Calculated properties

formula & symmetry & system & method & remark & result & observed \\
\hline
MoVN$_2$ & Pmm2 & - & PBE & - & average volume per atom 9.4 Å³ per atom & - \\
NbAs & I4$_1$md & uniaxial strain ε = +1.5% along [100] & PBEsol & without LO-TO splitting & highest Γ-point phonon frequency 270 cm^-1 & NbAs (I41md): highest zone-centre phonon = 268 cm⁻¹ (at room temperature, by Raman spectroscopy, on a single crystal) \\
Sn3SiGe4 & R3 & -1% biaxial strain in the (0001) plane & PBEsol & - & electronic density of states near the Fermi level (within about 0.2 eV) 0.331 states/eV per atom; strain energy 1.344 meV per atom; ⟨σ$_∥$⟩ (tension positive) -0.953 GPa & - \\
rutile SnO2 & P42/mnm & - & HSE06 & - & computed minimum direct band gap 2.403 eV & band gap = 3.6 eV (300 K, optical) \\
ZrRu$_2$ & P6$_3$/mmc & - & r2SCAN & - & density 9.909 g/cm^3; ⟨d$_{NN}$⟩ 2.690 Å; unit-cell parameter a 5.146 Å; lattice parameter c 8.576 Å; ⟨d$_{NN}$⟩ (Zr site, 16-fold coordination) 3.068 Å & a = 5.13, c = 8.49 Å (MgZn2 type (C14)) \\
WMoS4 & R3m & +3% uniaxial strain along [11-20] & PBE+D3(BJ) & - & average volume per atom 17.5 Å³ per atom & - \\
ordered Ba$_{0.5}$Ca$_{0.5}$HfO$_3$ & P4/mmm & - & PBEsol & - & computed E$_g$ 3.61 eV & - \\
ordered LiCd$_{0.5}$Zn$_{0.5}$P & R3m & ε$_{biax}$ = +2% in the (0001) plane, all other strains zero & PBEsol & - & frequency of the lowest Γ-point optical mode (negative values denote imaginary frequencies) 76.11 cm^-1 & - \\
ZrNiSi$_2$ & Pmn2$_1$ & - & LDA & - & electronic density of states near the Fermi level (within about 0.2 eV) 0.275 states/eV per atom & - \\
Pd$_2$Au$_3$Ag & C2/m & biaxial ε$_∥$ = -0.5%, (001) plane & PBEsol & - & computed E$_g$ 0.00 eV & - \\
TiWRuCo & P4mm & - & LDA (VWN) & - & net spin moment 0.09 μB per atom & - \\
TiWN$_2$ & P3m1 & - & PBE & - & ΔH$_f$ -0.73 eV per atom & - \\
Co2Ge & Pnma & - & PBEsol & - & net spin moment 0.26 μB per atom & - \\
HfSSe & - & sheet & LDA & - & electron affinity (EA) 5.30 eV & - \\
SiGe5N8 & Pm & - & PBEsol & - & ΔH$_f$ -0.32 eV per atom & - \\
ordered AlP$_{0.4}$As$_{0.6}$ & Imm2 & - & WC & - & average volume per atom 22.2 Å³ per atom & - \\
LiBaP & P$\bar{6}$2m & - & PBE+D3(BJ) & - & directionally averaged hole effective mass (harmonic mean) 0.280 m_0; Hill shear modulus 18.37 GPa; VRH-averaged elastic modulus E 47.80 GPa; C$_{11}$ 50.22 GPa; C$_{12}$ 32.68 GPa & - \\
ordered Hf$_{0.25}$Zr$_{0.5}$Ti$_{0.25}$O$_2$ & Pm & biaxial ε$_∥$ = +1.5%, (001) plane & PBE & - & average volume per atom 20.4 Å³ per atom & - \\
ordered In$_{0.25}$Al$_{0.75}$N & Pm & biaxial ε$_∥$ = +1.5%, (001) plane & PBE & - & longest Al bond length in the first coordination shell 1.983 Å; relative change in the (001) interplanar spacing -0.968 % & - \\
V$_2$AlC MAX phase & - & at p = 3 GPa & LDA & - & computed E$_g$ 0.00 eV & V2AlC (MAX phase, P63/mmc) at ambient pressure: band gap = 0 eV (a metal, no gap) \\
TaMoS$_4$ & P$\bar{6}$m2 & - & SCAN & doubtful: it includes the strain energy of another functional's geometry & ΔH$_f$ -1.06 eV per atom & - \\
HgZn7SeTe7 & Pm & +1% uniaxial strain along [001] & r2SCAN & - & longest Te bond length in the first coordination shell 2.792 Å; average lateral strain -0.230 % & - \\
corundum-type Mg$_4$Ta$_2$O$_9$ & - & biaxial ε$_∥$ = +1.2%, (11$\bar{2}$0) plane & HSE06@PBE & - & computed E$_g$ 6.18 eV & - \\
ordered PbZr$_{0.5}$Ti$_{0.5}$O$_3$ & Fm$\bar{3}$m & - & PBEsol & - & average volume per atom 13.1 Å³ per atom & - \\